DFT results

When Zr2Pd2GaBi (P-4m2) is calculated with r²SCAN, the modulus of rigidity is 53 GPa and the Young's modulus is 140 GPa.
When hexagonal Co3GdB2 (#191) is calculated with r²SCAN, the modulus of rigidity is 133.2 GPa and the Young's modulus is 328 GPa.
When tetragonal manganese(IV) fluoride (#96) is calculated with r2SCAN+U, the modulus of rigidity is 3 GPa and the Young's modulus is 6 GPa.
We ran r2SCAN+rVV10 on orthorhombic AlAgCs2As2 (#72) and found that its modulus of rigidity is 15.6 GPa and its Young's modulus is 39 GPa.
We ran r²SCAN on orthorhombic Nb3GeC (#63) and found that its modulus of rigidity is 111 GPa and its Young's modulus is 284 GPa.
When tetragonal diantimony trioxide (#137) is calculated with r2SCAN+rVV10, the modulus of rigidity is 39.9 GPa and the Young's modulus is 85.6 GPa.
When orthorhombic LS2 (#37) is calculated with r²SCAN, the modulus of rigidity is 53 GPa and the Young's modulus is 130 GPa. Measurements on it find a Young's modulus of 122 GPa (polycrystal, 295 K, ultrasonic resonance). Measurements on Li2Si2O5 (amorphous) find a shear modulus of 30 GPa.
We ran r2SCAN+rVV10 on monoclinic KI5O13 (#5) and found that its modulus of rigidity is 14.8 GPa and its Young's modulus is 37.7 GPa.